DFT results

crystal	symmetry	functional	remark	result	lab value
clathrate-I Ba4Cu3Ge20	-	revTPSS	-	unit-cell edge length a 10.629 Å	a = 10.676 Å (diffraction)
Ba2BiFeS5	No. 62	r2SCAN+D4	-	mean atomic volume 26.7 Å3/atom	volume = 26.52 Å³/atom (293 K, diffraction)
CaC2-type BaC2	-	r2SCAN+D4	-	mean atomic volume 22.9 Å3/atom	-
SrMn2As2	No. 164	r2SCAN+D4	-	computed E_g 0.43 eV	-
CsCuZrS3	No. 63	r2SCAN+D3	-	unit-cell edge length a 3.762 Å; lattice constant b 15.322 Å; lattice constant c 9.809 Å	a = 3.781 Å (single crystal, 293 K, single-crystal X-ray diffraction, on the paper's own axes)
B1 NaI	-	B3LYP	-	static relative permittivity 9.4	static permittivity = 7.28 (293 K)
double perovskite Sr2YbNbO6	-	PBE0	in its own antiferromagnetic order	net magnetization 0.00 μ_B/atom	-
CsDyZnTe3	No. 63	vdW-DF-cx	-	formation energy from the elements -1.10 eV atom⁻¹	-
K3YF6	No. 14	r2SCAN	-	highest Γ phonon frequency (with NAC) 470 cm^-1	-
α-P4S3	-	SCAN	-	formation energy from the elements -0.17 eV atom⁻¹	formation enthalpy = -155 kJ/mol, or -0.229 eV/atom (298 K, relative to red phosphorus)
CoF2	No. 136	PBEsol, Reuss's bound at 300 K, on the crystal relaxed again in that	-	bulk modulus 110 GPa	bulk modulus = 108.7 GPa
Cs2HgSe2	No. 55	PBE+D3	-	computed lowest direct bandgap 1.92 eV	optical gap = 2.9 eV (powder, diffuse reflectance onset)
CuMnO2	No. 12	vdW-DF2	-	Mn spin moment 3.15 μB	ordered moment = 3.03 μB (for Mn, 4 K, neutron powder diffraction)
tetragonal PbWO4	-	vdW-DF-cx	-	single-crystal elastic constant C33 94.9 GPa; single-crystal elastic constant C44 25.0 GPa; single-crystal elastic constant C66 42.1 GPa	-
Tl2Ba2CaCu2O8	No. 139	vdW-DF-cx	-	net magnetization 0.00 μ_B/atom	-
Nd3Ga3Ge2O10S3	No. 190	SCAN	-	formation energy from the elements -2.34 eV atom⁻¹	-
Tl2Hg3Se4	No. 15	BLYP	it relaxed far from the starting structure	computed lowest direct bandgap 1.65 eV	optical gap = 1.57 eV (at an unstated temperature)
rock salt YN	No. 225	PBE+D3	-	unit-cell edge length a 4.869 Å	a = 4.877 Å (NaCl type, 296 K)
Cr2N	P-31m	PBE+D3	-	Cr spin moment 0.46 μB	-
tetragonal TlInTe2	No. 140	B3LYP	-	computed E_g 1.87 eV	band gap = 0.86 eV (indirect)
BiCuOSe	No. 129	r2SCAN+D3	-	formation energy from the elements -0.75 eV atom⁻¹	-
YAu3	No. 59	rVV10	-	formation energy from the elements -0.74 eV atom⁻¹	-
Pb3O4	P42/mbc	revPBE+D3	-	mean atomic volume 18.9 Å3/atom	volume = 18.20 Å³/atom (293 K, diffraction)
Ba2SmInSe5	No. 36	r2SCAN+D4	-	mean atomic volume 30.4 Å3/atom	volume = 29.67 Å³/atom (153 K, diffraction)